Simulation summary

Crystal; Symmetry; Case; Functional; Remark; Result; observed
TaW2Pt; #225; -; PBEsol; -; "electronic density of states near the Fermi level (within about 0.2 eV) 1.237 states/eV per atom; mean magnitude of the group velocity on the Fermi surface 2.571 10⁵ m/s"; -
Au2CuSb; #123; -; SCAN; -; "electronic density of states near the Fermi level (within about 0.2 eV) 0.328 states/eV per atom; mean magnitude of the group velocity on the Fermi surface 8.078 10⁵ m/s"; -
double perovskite Ba2FeMoO6; #225; -; WC; -; "electronic density of states near the Fermi level (within about 0.2 eV) 0.189 states/eV per atom; spin polarisation in the vicinity of the Fermi level -99.99 %; maximum local spin moment 3.689 Bohr magnetons"; ordered moment = 4.1 μB (for Fe, give or take 0.1, at 10 K, by neutron diffraction, on a powder)
VAu3; #139; -; HSEsol; not the ground state; "electronic density of states near the Fermi level (within about 0.2 eV) 0.357 states/eV per atom; spin polarisation in the vicinity of the Fermi level 8.84 %; maximum local spin moment 2.549 Bohr magnetons"; -
TiSi3NbC5; #156; -1% uniaxial strain parallel to [0001]; optB88-vdW; -; electronic density of states near the Fermi level (within about 0.2 eV) 0.320 states/eV per atom; -
Ti5Cu3Ru2; #156; -; r2SCAN; -; electronic density of states near the Fermi level (within about 0.2 eV) 0.979 states/eV per atom; -
LaPd4Al3; #12; biaxially strained by +2% in the (0001) plane; HSE06; -; electronic density of states near the Fermi level (within about 0.2 eV) 0.378 states/eV per atom; -
PdAu4Ag; #216; -; LDA (VWN); -; electronic density of states near the Fermi level (within about 0.2 eV) 0.340 states/eV per atom; -